Q: What does DFT-HSE06 give for AgIn2Ni2Pd in Cmmm?
A: The computed band gap is 0.00 eV.

Task: estimate the TPSS result for AlLaS3 in R-3c (remark: doubtful: the cells may differ in a second way, such as a distortion that only some of them made, so their differences needn't come from the stated change).
Answer: computed band gap 1.57 eV

Q: What does DFT-PBEsol give for Ni5Zn in Cmmm (under uniaxial strain of +1.5% in the [100] direction)?
A: The computed band gap is 0.00 eV.

Task: estimate the rMS-RPBEl result for NV2 in I4_1/amd.
Answer: computed band gap 0.00 eV

Q: What does ωB97X give for Br3CF3Ge in C2/m?
A: The computed band gap is 9.82 eV.

Q: What does GW (G₀W₀@HSE06) give for CsAuHgTe2 in Cmme?
A: The computed band gap is 1.78 eV.

Task: estimate the rSCAN result for Cu2P2Sn in I-42d.
Answer: computed band gap 0.00 eV

Task: estimate the MS-PBEl result for AuPd3Zr4 in Pm.
Answer: computed band gap 0.00 eV

Task: estimate the rev-vdW-DF2 result for Hg2RbScTe4 in I222 (shear strain of +2.25% between the [010] and [100] directions).
Answer: computed band gap 0.96 eV

Q: What does ωB97X give for F3H in P2_1/m?
A: The computed band gap is 11.44 eV.

Q: What does TM give for Ru2Mn in P-3m1 (remark: not the ground state)?
A: The computed band gap is 0.00 eV.

Q: What does DFT-HSE06 give for CaCdTi4O8 in Amm2 (remark: doubtful)?
A: The computed band gap is 0.91 eV.

Task: estimate the DFT-r2SCAN result for GaInS3 in P6_3/mmc.
Answer: computed band gap 0.34 eV
As measured, GaInS3 (P61) has a band gap of 2.73 eV (imaging spectroscopic ellipsometry).

Q: What does DFT-r2SCAN give for HIMnO in Cmc2_1?
A: The computed band gap is 1.75 eV.

Task: estimate the DFT-HSE06 result for KZnInCl6 in P312.
Answer: computed band gap 5.22 eV

Task: estimate the TM result for W2Zr3C5 in R-3m.
Answer: computed band gap 0.00 eV

Task: estimate the DFT-r2SCAN result for AuBiSr in P6_3/mmc.
Answer: computed band gap 0.00 eV

Task: estimate the GW (G₀W₀@r2SCAN) result for C2H6Br2SSe in P2_1/c (at a pressure of 1 GPa).
Answer: computed band gap 4.12 eV

Q: What does DFT-PBEsol give for Cu2Ga2HgS5 in Cm (constrained to the Cu2HgIn2S5 lattice)?
A: The computed band gap is 0.00 eV.

Q: What does DFT-r2SCAN give for InN (remark: doubtful: the gap is so narrow that the bands may be crossed or inverted)?
A: The computed band gap is 0.08 eV.
Measurements on InN (P63mc) find a band gap of 0.7 eV (wurtzite, 298 K, approximate).

Q: What does vdW-DF2 give for Mn2CoSi in F-43m (remark: doubtful)?
A: The computed band gap is 0.00 eV.

Q: What does HLE17 give for OPb2Ti6 in P-3m1?
A: The computed band gap is 0.00 eV.

Q: What does DFT-HSE06 give for PtAg5 in P-62m?
A: The computed band gap is 0.00 eV.

Task: estimate the DFT-r2SCAN result for FePdS2 in P-6m2 (under uniaxial strain of -2% in the [0001] direction).
Answer: computed band gap 0.00 eV